Computed values

Q: What does SevenNet-l3i5+D3(BJ) (machine-learned potential) give for ordered Sn$_{0.5}$Si$_{0.5}$S$_{2}$ (space group #115)?
A: The c$_{44}$ is 5.52 GPa and the Hill-averaged Poisson ratio is 0.292.

Q: What does DFT-PBE give for rock-salt PbSe (space group Fm-3m) (remark: without LO-TO splitting)?
A: The top zone-centre optical mode is 26 cm^-1.
In the lab, PbSe (Fm-3m) shows a zone-centre TO phonon of 44 cm⁻¹ (300 K).

Task: estimate the PBE+D3 result for AlInCdO$_{4}$ (space group #160) (+2% uniaxial strain along [0001]) (remark: doubtful: the differences between the cells may be largely numerical noise or rounding).
Answer: conduction-band effective mass 0.20 m₀

Q: What does DFT-PBE give for GeSiN$_{2}$O (space group #8)?
A: The volume per atom is 13.1 Å³ per atom.

Q: What does r²SCAN+rVV10 give for PdNiGe (space group P3m1)?
A: The electronic density of states near the Fermi level (within about 0.2 eV) is 0.467 states/eV per atom.

Task: estimate the MACE-MPA-0+D3(BJ) (machine-learned potential) result for Si$_{3}$CO$_{8}$ (space group #12).
Answer: formation energy per atom -1.96 eV atom⁻¹

Q: What does PET-OMAD-S (machine-learned potential) give for GaInPAs (space group #156) (+2.25% uniaxial strain along [0001])?
A: The frequency of the lowest Γ-point optical mode (negative values denote imaginary frequencies) is 52.28 cm^-1.

Task: estimate the DFT-PBEsol result for Cd$_{4}$KP$_{3}$ (space group #166) (-3% biaxial strain in the (0001) plane) (remark: doubtful: the gap is so narrow that the bands may be crossed or inverted).
Answer: calculated direct gap E$_{g}$,dir 0.022 eV

Task: estimate the PBEsol+D3(BJ) result for Zn$_{7}$MgS$_{6}$Se$_{2}$ (space group #156) (+3% biaxial strain in the (0001) plane).
Answer: conduction-band effective mass 0.15 m₀

Task: estimate the DFT-PBE result for Ni$_{8}$Fe$_{4}$As$_{5}$ (space group #12).
Answer: formation energy per atom -0.14 eV atom⁻¹

Task: estimate the DFT-PBE result for ReMo$_{2}$NbS$_{8}$ (space group #156).
Answer: calculated VBM–CBM gap 0.00 eV

Q: What does DFT (LDA) give for gallium monophosphide (GaP) (space group #186) (on the lattice of GaAs) (remark: without LO-TO splitting)?
A: The top zone-centre optical mode is 320 cm^-1.
When unstrained GaP (zinc blende, F-43m) is measured, the highest zone-centre phonon is 367 cm⁻¹ (Raman spectroscopy).

Task: estimate the PET-OMat-S (machine-learned potential) result for RuW$_{2}$NbO$_{8}$ (space group #65) (remark: doubtful: it relaxed to a cell whose proportions differ from the given one's by over 8%; without LO-TO splitting).
Answer: top zone-centre optical mode 696 cm^-1

Q: What does PBE+D3(BJ) give for PtVS$_{2}$Se$_{2}$ (space group #12) (+2% uniaxial strain along [001])?
A: The volume per atom is 18.9 Å³ per atom.

Q: What does DFT-PBE give for ordered AlSb$_{0.25}$As$_{0.75}$ (space group #38)?
A: The volume per atom is 25.5 Å³ per atom.

Task: estimate the vdW-DF-C09 result for NbTaS$_{3}$Se (space group #156).
Answer: calculated VBM–CBM gap 0.00 eV

Task: estimate the DFT-PBE result for NbTaTiC$_{3}$ (space group #107).
Answer: volume per atom 10.9 Å³ per atom

Task: estimate the DFT (LDA) result for a sheet of Sb2Se2Te (+3% biaxial strain in its plane).
Answer: conduction band minimum below the vacuum level 5.23 eV

Task: estimate the PBE0 result for BaSb2O6 (space group P-31m) (+2.4% biaxial strain in the (0001) plane, other dimensions held).
Answer: calculated direct gap E$_{g}$,dir 4.787 eV

Q: What does GFN1-xTB (tight binding) give for a 2D sheet of WSSe (+1% uniaxial strain in its plane, at right angles to a shortest lattice vector)?
A: The conduction-band effective mass is 0.44 m₀.

Task: estimate the DFT-PBE result for GaCu$_{3}$Ni$_{3}$Ta (space group #47) (at 12 GPa).
Answer: electronic density of states near the Fermi level (within about 0.2 eV) 0.905 states/eV per atom

Q: What does DFT-PBEsol give for Ba2TaHfO6 (space group P4/mmm)?
A: The formation energy per atom is -3.26 eV atom⁻¹.

Q: What does HSE06@PBE give for a sheet of WMoTe4 (-2.4% biaxial strain in its plane)?
A: The calculated VBM–CBM gap is 1.57 eV.

Q: What does DFT-PBE give for MoTiN$_{2}$ (space group #187) (remark: doubtful: it includes the strain energy of another functional's geometry)?
A: The formation energy per atom is -0.91 eV atom⁻¹.